CsCl-type CoSi was studied in r2SCAN, where its bulk modulus equals 216 GPa. In experiments on CoSi (P213), the bulk modulus is 207 GPa.

Within r2SCAN, TmAu₃ (space group Pmmn) is found to have a bulk modulus of 123 GPa.

Within r2SCAN, ScZrAu₆ (space group Pmm2) is found to have a bulk modulus of 147 GPa.

Within r2SCAN, BaIrCuGa₂ (space group P4/mmm) is found to have a bulk modulus of 84 GPa.